Simulation summary

ScZn2SbSO5 (P1); r2SCAN; static dielectric constant 17.9
Ag3AsSe4 (P-43m), -1.6% biaxial strain in the (111) plane; BLYP; computed band gap 0.00 eV
BaSrCrTaO6 (F-43m); PBEsol+U (remark: not the ground state); net magnetic moment μ 0.30 Bohr magnetons per atom
tellurium trioxide (TeO3) (R-3c), -1.2% biaxial strain in the (0001) plane; PET-OMat-S (machine-learned potential); total energy per atom referenced to zero strain 1.220 meV/atom; direction-averaged in-plane stress σip (positive for tension) -1.387 GPa
Pt-Ag-Cu compound PtAgCu2 (P2/m); PET-OMat-S (machine-learned potential); GH 47.31 GPa; Young's modulus (Voigt–Reuss–Hill average) 128.4 GPa; Hill-averaged Poisson ratio 0.357; longitudinal wave velocity of the polycrystalline aggregate 4.141 km s⁻¹; transverse acoustic velocity vT in polycrystalline form 1.953 km s⁻¹; elastic-constant Debye temperature TD 269.0 K
calcium mercury copper phosphide Ca2HgCuP2 (P-6m2); vdW-DF2 (remark: doubtful: it relaxed to a cell whose proportions differ from the given one's by over 8%); lowest zone-center optical phonon frequency (negative if imaginary) -43.22 cm^-1
magnesium zinc silicide MgZnSi (F-43m); HISS; highest Γ-point phonon frequency of the simulation cell 324.0 cm^-1
In2AlGaPAs3 (Cm); r2SCAN; computed band gap 0.99 eV
RbCsZnO2 (I4mm); r2SCAN (remark: doubtful); harmonic mean of the directional hole effective masses 2.010 m0
Mo-Ni-Zn compound MoNi3Zn2 (P4/mmm); PBEsol; computed band gap 0.00 eV
LaNi2In2B (P4/mmm); r2SCAN; E_form -0.31 eV/atom
Ta-W-Nb compound Ta2W4Nb (R-3m); optB88-vdW (remark: doubtful: the average over energy may be far from the value at the Fermi level itself, and can even change the other way); density of states within about 0.2 eV of the Fermi energy 0.549 states/eV per atom
vanadium gallium fluoride VGaF6 (R-3), on the lattice of NiGaF6; PBEsol; largest atomic spin magnetic moment 1.605 μB
τ-MnAl (P4/mmm), -0.8% biaxial strain in the (110) plane; PBEsol+DMFT; maximum dynamically screened moment of a d shell in the paramagnetic state 2.479 μB; max. d-shell μ_inst 2.909 μB
SnS2 (Fd-3m), -1.2% uniaxial strain along [001]; r2SCAN (remark: without LO-TO splitting); highest phonon wavenumber at q = 0 (without LO–TO splitting) 323 cm^-1; vs lab value: unstrained SnS2 (P-3m1): highest zone-centre phonon = 339 cm⁻¹ (single crystal, room-temperature far-infrared reflectivity)
NbW3CN3 (Pmm2); PBEsol; elastic-constant Debye temperature TD 615.7 K
indium aluminum antimonide InAlSb2 (R3m), -0.75% biaxial strain in the (0001) plane; HSE06; computed lowest direct band-gap energy E_dir 1.104 eV
Cu-Pd-Sn compound CuPd2Sn (Fm-3m); HSE06 (remark: without LO-TO splitting); highest phonon wavenumber at q = 0 (without LO–TO splitting) 176 cm^-1
SrTiN2 (I-42d); r2SCAN+D3(BJ)-ATM; static dielectric constant 16.9
hafnium zinc phosphide Hf4ZnP (I422); SevenNet-0 (machine-learned potential) (remark: without LO-TO splitting); highest phonon wavenumber at q = 0 (without LO–TO splitting) 313 cm^-1
Cu2SnS3 (Cc), +1% uniaxial strain along [001]; MACE-MPA-0+D3(BJ) (machine-learned potential) (remark: without LO-TO splitting); highest phonon wavenumber at q = 0 (without LO–TO splitting) 348 cm^-1
Nb-V-Mn compound Nb2VMn3 (P4/mmm), +1% biaxial strain in the (110) plane; MACE-MPA-0 (machine-learned potential) (remark: without LO-TO splitting); highest phonon wavenumber at q = 0 (without LO–TO splitting) 271 cm^-1
Zn2Mg2SeTe3 (R3m); PBEsol; E_form -0.69 eV/atom
O1-nickel dioxide, +4.5% shear strain between [11-20] and [0001]; HSE06+D3; computed lowest direct band-gap energy E_dir 2.815 eV; total energy per atom referenced to zero strain 0.344 meV/atom; stress in shear 0.252 GPa
LaLuCu2O2Te2 (P4mm), on the lattice of LaLuCu2O2Se2; rSCAN; computed lowest direct band-gap energy E_dir 1.465 eV
KNaTeBr6 (P312), +0.5% uniaxial strain along [11-20]; PBEsol; volume 36.1 Å3/atom
Mg-Pd-Cd compound MgPd2Cd3 (P6/mmm); PBEsol; bulk modulus B0 90 GPa
infinite-layer SrCuO2 (P4/mmm); PET-OMAD-S (machine-learned potential) (remark: without LO-TO splitting); highest phonon wavenumber at q = 0 (without LO–TO splitting) 506 cm^-1; vs lab value: SrCuO2 (Cmcm): highest zone-centre phonon = 580 cm⁻¹ (single crystal, polarized far-infrared reflectivity fit)
germanium dioxide (GeO2) (I-4m2); HSE06; volume 17.6 Å3/atom; vs lab value: GeO2 (P42/mnm): volume = 9.26 Å³/atom (diffraction)
germanium disulfide (GeS2) (I-42d), +2.4% biaxial strain in the (110) plane; rev-vdW-DF2 (remark: doubtful: it relaxed to a cell whose proportions differ from the given one's by over 8%); total energy per atom referenced to zero strain 4.553 meV/atom; direction-averaged in-plane stress σip (positive for tension) 1.281 GPa
CuAlSTe (I212121); PBEsol (remark: doubtful); static dielectric constant 10.9
Cu2SiS3 (Cmc21), +1% uniaxial strain along [100]; PBEsol; computed band gap 1.22 eV; vs lab value: unstrained Cu2SiS3 (phase not stated): band gap = 2.56 eV